DFT results

DFT-PBEsol run on SrCa (P4/mmm), 1 + 1 superlattice finished: volume = 46 Å³/atom
PBE+D3(BJ) run on rhombohedral NbWS2Te2 (R3m), superlattice period 2 + 2 finished: volume = 21 Å³/atom
DFT-PBEsol run on orthorhombic HfTiWMoSi4 (Pmm2), superlattice period 1 + 1 finished: volume = 15 Å³/atom
SCAN run on hexagonal HfTi (P-6m2), superlattice period 1 + 1 finished: volume = 19 Å³/atom
DFT-PBE run on monoclinic AlGaNP (Pm), superlattice period 1 + 1 finished: volume = 16 Å³/atom
MACE-MPA-0 (machine-learned potential) run on ZrC (P63mc) finished: volume = 15 Å³/atom [experimental value: ZrC (Fm-3m): volume = 12.98 Å³/atom (298 K, diffraction)]
PET-OMAD-S+D3(BJ) (machine-learned potential) run on MgZnSi2S6 (P1), 1 + 1 superlattice finished: volume = 20 Å³/atom
CHGNet 0.3.0 (machine-learned potential) run on rhombohedral BaSrHfZrO6 (R-3m), superlattice period 2 + 2 finished: volume = 15 Å³/atom
PET-OMAD-S (machine-learned potential) run on monoclinic InGa3As2P2 (Pm) finished: volume = 23 Å³/atom
MACE-MPA-0 (machine-learned potential) run on Pt2GeSi (Pmn21) finished: volume = 16 Å³/atom
DFT-PBEsol run on CsCl-type LiAg finished: volume = 15 Å³/atom [experimental value: volume = 15.90 Å³/atom (diffraction)]
DFT-PBEsol run on L12 NbCo3 finished: volume = 12 Å³/atom
PET-MAD-S 1.6 (machine-learned potential) run on Hf2MoWN4 (P-6m2), 2 + 2 superlattice finished: volume = 11 Å³/atom
DFT-PBEsol run on monoclinic SnGePAs (Cm) finished: volume = 21 Å³/atom
DFT-PBEsol run on InGa2AsSb2 (P3m1) finished: volume = 28 Å³/atom
DFT-PBEsol run on MnP-type PdSi (Pnma) finished: volume = 15 Å³/atom [experimental value: volume = 14.65 Å³/atom (diffraction)]
DFT-PBEsol run on MnP-type PdGe (Pnma) finished: volume = 16 Å³/atom [experimental value: volume = 15.75 Å³/atom (diffraction)]
DFT-PBE run on trigonal MoWN2 (P-3m1), superlattice period 1 + 1 finished: volume = 10 Å³/atom
MEAM (force field) run on hexagonal Ni2MnFe (P-6m2), superlattice period 4 + 4 finished: volume = 12 Å³/atom
DFT-PBEsol run on cubic Sn (Fm-3m) finished: volume = 26 Å³/atom [experimental value: Sn (I41/amd): volume = 27.05 Å³/atom (diffraction)]
DFT-PBEsol run on In4P2SbAs (P-4m2), 1 + 1 superlattice finished: volume = 28 Å³/atom
PET-OMat-S (machine-learned potential) run on orthorhombic Ge2N2O (Cmc2_1) finished: volume = 14 Å³/atom [experimental value: volume = 13.68 Å³/atom (diffraction)]
DFT-PBEsol run on Nb3In (Pm-3n) finished: volume = 18 Å³/atom [experimental value: volume = 18.64 Å³/atom (diffraction)]
PET-OMat-S (machine-learned potential) run on L12 Ni3Fe (Pm-3m) finished: volume = 11 Å³/atom [experimental value: volume = 11.14 Å³/atom (diffraction)]